Simulation summary

[r2SCAN-L] Ni8InSn2 [Immm], neutral vacancy on the nickel sublattice (VNi) (11-fold site), simulation box of 33 atoms: density of states within about 0.4 eV of the Fermi level = 0.932 states/eV per atom
[HSE06] LaRh [P21/m]: density of states within about 0.4 eV of the Fermi level = 0.357 states/eV per atom
[MS-B86bl] orthorhombic YFeO3: density of states within about 0.4 eV of the Fermi level = 0.283 states/eV per atom, spin polarisation near the Fermi level = -14.45 %, largest spin moment on one atom = 2.597 μB
[HSE06] Hf2TaGe6 [C222]: density of states within about 0.4 eV of the Fermi level = 0.241 states/eV per atom
[OFR2] Sc2Sn3Bi [I41/amd]: density of states within about 0.4 eV of the Fermi level = 0.475 states/eV per atom
[LDA] Ni3N [P6322], carbon substitutional on nitrogen (CN), 1 out of 6: density of states within about 0.4 eV of the Fermi level = 0.739 states/eV per atom
[PBEsol] LaCoC [P42/mmc], gadolinium substitutional on lanthanum (GdLa), 1 out of 8: density of states within about 0.4 eV of the Fermi level = 0.709 states/eV per atom, spin polarisation near the Fermi level = 0.06 %, net spin moment of the cell = 7.064 μB, largest spin moment on one atom = 6.913 μB
[r²SCAN] In5AlAs6 [P-1], neutral vacancy on the indium sublattice (VIn) (site 1 of 3), simulation box of 36 atoms: density of states within about 0.4 eV of the Fermi level = 0.353 states/eV per atom
[HSE12] Mg4Pd3In [P4/mmm]: density of states within about 0.4 eV of the Fermi level = 0.281 states/eV per atom
[vdW-DF2] ZrZnGa2 [P4/mmm]: density of states within about 0.4 eV of the Fermi level = 0.291 states/eV per atom
[vdW-DF2] Sc3Rh4Cu [R-3m]: density of states within about 0.4 eV of the Fermi level = 0.404 states/eV per atom
[LDA] Mg5Ta3N8 [R-3m]: density of states within about 0.4 eV of the Fermi level = 0.152 states/eV per atom
[PBEsol] Ba2CoZnN [P4/mmm], iron substitutional on zinc (FeZn), 1 out of 6: density of states within about 0.4 eV of the Fermi level = 0.691 states/eV per atom, spin polarisation near the Fermi level = -13.81 %, largest spin moment on one atom = 2.574 μB
[r2SCAN+SOC] Nb3WVC5 [R3m], neutral vacancy on the niobium sublattice (v_{Nb}) (site 2 of 3), simulation box of 40 atoms: density of states within about 0.4 eV of the Fermi level = 0.389 states/eV per atom
[PBEsol] Mg3Y3CuZnAl [P-6], scandium substitutional on yttrium (ScY), 1 out of 9: density of states within about 0.4 eV of the Fermi level = 0.738 states/eV per atom
[HSE06] hexagonal Co3N: density of states within about 0.4 eV of the Fermi level = 0.287 states/eV per atom, spin polarisation near the Fermi level = 49.46 %, largest spin moment on one atom = 1.766 μB
[r²SCAN] La2AgNi3As4 [P-4m2] (remark: doubtful: the average over energy may be far from the value at the Fermi level itself, and can even change the other way): density of states within about 0.4 eV of the Fermi level = 0.427 states/eV per atom
[r2SCAN+D3(BJ)] ZrIr3B4 [P63/m]: density of states within about 0.4 eV of the Fermi level = 0.260 states/eV per atom
[PBEsol] Ca2RhNiGe2 [P-4m2], neutral vacancy on the nickel sublattice (VNi), simulation box of 24 atoms: density of states within about 0.4 eV of the Fermi level = 0.701 states/eV per atom
[r²SCAN] A15 Ti3Pt, indium substitutional on titanium (InTi), 1 out of 24: density of states within about 0.4 eV of the Fermi level = 1.089 states/eV per atom
[r2SCAN+SOC] Pb3Sn2HgTe6 [Pm]: density of states within about 0.4 eV of the Fermi level = 0.179 states/eV per atom
[MS0] Ba4GeP [P4/mmm]: density of states within about 0.4 eV of the Fermi level = 0.516 states/eV per atom
[BEEF-vdW] La5PSe4 [I4/mmm]: density of states within about 0.4 eV of the Fermi level = 0.638 states/eV per atom
[PBEsol] LaScPd10Ge4 [C2/m]: density of states within about 0.4 eV of the Fermi level = 0.452 states/eV per atom, energy of mixing from ScPd5Ge2 and LaPd5Ge2 in the Immm structure = 2.842 meV/atom
[HISS] Mg3Ag4Al [R-3m], neutral antisite magnesium on the silver sublattice (MgAg) (8-fold site), simulation box of 32 atoms: density of states within about 0.4 eV of the Fermi level = 0.211 states/eV per atom
[r2SCAN+SOC] Rb2NbCl6 [Fm-3m], bromine substitutional on chlorine (BrCl), 1 out of 24: density of states within about 0.4 eV of the Fermi level = 0.784 states/eV per atom
[MS-PBEl] WFeCo2 [P4/mmm], titanium substitutional on tungsten (TiW), 1 out of 8: density of states within about 0.4 eV of the Fermi level = 0.644 states/eV per atom
[LDA] Nb2V3Fe [R-3m], Mn substituting for Fe, 1 in 4: density of states within about 0.4 eV of the Fermi level = 0.995 states/eV per atom
[SOGGA] TaPt9Cu2 [P4/mmm], neutral antisite tantalum on the copper sublattice (TaCu), simulation box of 24 atoms: density of states within about 0.4 eV of the Fermi level = 0.740 states/eV per atom
[r2SCAN+rVV10] Fe3Ge [Pm-3m]: density of states within about 0.4 eV of the Fermi level = 0.495 states/eV per atom, largest spin moment on one atom = 2.751 μB [experiment: ordered moment 2.2 μB (for Fe, magnetization and Mossbauer spectroscopy)]
[LDA] Sc5CSe4 [I4/m], bromine substitutional on selenium (BrSe), 1 out of 12: density of states within about 0.4 eV of the Fermi level = 0.505 states/eV per atom
[PBEsol] La2Au3 [I4/mmm], platinum substitutional on gold (PtAu) (next to 6 Au and 8 La), 1 out of 15: density of states within about 0.4 eV of the Fermi level = 0.610 states/eV per atom